Formula & Symmetry & System & Method & Remark & Result & measured \\
\hline
FeCoPt intermetallic & Imm2 & +1% uniaxial strain parallel to [010] & DFT (PBEsol) & - & atomic volume 12.5 Å³/atom & - \\
HgZn5SeTe5 & P3m1 & - & Stillinger-Weber (force field) & - & G_H 20.15 GPa; isotropic Young's modulus in the Voigt–Reuss–Hill (VRH) scheme 53.65 GPa; elastic stiffness constant C11 77.34 GPa; elastic stiffness constant C12 39.73 GPa; elastic stiffness constant C13 38.68 GPa; elastic stiffness constant C33 89.75 GPa & - \\
LuAlSi2O7 & C2/c & - & r2SCAN meta-GGA & doubtful & reciprocal of the direction-averaged inverse hole effective mass 2.309 m_0 & - \\
cubic BaTiO3 & - & biaxial ε_∥ = -1.6%, (001) plane & GW (G0W0 from PBEsol) & - & calculated E_gap 3.19 eV & unstrained BaTiO3 (Pm-3m): band gap 3.41 eV (thermal gap from high-temperature equilibrium conductivity (above 600 C), conductivity minimum vs PO2) \\
Na2GaAlO4 (sodium gallium aluminum oxide) & P-3m1 & - & DFT-LDA & - & atomic volume 11.4 Å³/atom & - \\
SrPbTi2O6 (strontium lead titanium oxide) & I-42m & - & r2SCAN meta-GGA & - & E_f -3.03 eV atom⁻¹ & - \\
Ga3AlAs4 (gallium aluminum arsenide) & P3m1 & +3.6% uniaxial strain parallel to [0001] & DFT (PBEsol) & without LO-TO splitting & highest-frequency Γ mode without LO–TO splitting 346 cm⁻¹ & - \\
Cs2PtI6 (cesium platinum iodide) & Fm-3m & - & DFT (PBEsol) & - & atomic volume 39.9 Å³/atom & volume 40.73 Å³/atom (diffraction) \\
hexagonal diamond Si & - & +0.5% uniaxial strain parallel to [1-100] & GW (G0W0 from PBE) & - & calculated E_gap 0.89 eV & unstrained Si (4-layer polytype, P63/mmc): band gap 1.2 eV (optical transmission) \\
NbMn2 Laves phase & - & -1.5% [11-20] uniaxial strain, lateral dimensions fixed & DFT (PBE) & - & mean nearest-neighbour (NN) spacing 2.488 Å; d_min(Mn–first shell) 2.299 Å; distance from manganese to the furthest atom in its first coordination sphere 2.459 Å & - \\
GeSi3O8 & P3 & biaxial ε_∥ = -0.5%, (0001) plane & rigid-ion Morse (force field) & - & atomic volume 17.5 Å³/atom & - \\
CdHgS2 (cadmium mercury sulfide) & P3m1 & +1% uniaxial strain parallel to [11-20] & r2SCAN meta-GGA & - & calculated direct gap E_g,dir 0.481 eV & - \\